Computed values

A15 Nb3Pb was studied in r2SCAN, where its energy of formation equals 0.03 eV per atom. In the lab, it shows a formation enthalpy of -41.6 kJ/mol (high-temperature direct synthesis calorimetry).
A15 Cr3Ir was studied in r2SCAN0, where its energy of formation equals 0.09 eV per atom.
YbAgGe (P-62m) was studied in vdW-DF3-opt2, where its spin moment of Yb equals 0.00 μB. In experiments on it, the ordered moment is 1.62 μB (for Yb, neutron diffraction).
cubic BSb (structure from r2SCAN relaxation) was studied in HISS, where its theoretical least direct gap equals 3.94 eV.
Within revPBE+D3, scheelite-type SrMoO4 (I41/a) is found to have a static permittivity of 10.0. When SrMoO4 (I41/a) is measured, the static permittivity is 9.49 (ceramic, microwave frequency).
NaAsS2 (P21/c) was studied in HSE06+D3, where its energy of formation equals -0.70 eV per atom.
CaB6 (Pm-3m) was studied in revTPSS, where its volume equals 10.1 Å³ per atom. Experiment gives CaB6 (Pm-3m) a volume of 10.21 Å³/atom (diffraction).
BiNbO4 (Pnna) was studied in revPBE, where its volume equals 15.0 Å³ per atom. In the lab, it shows a volume of 13.83 Å³/atom (diffraction).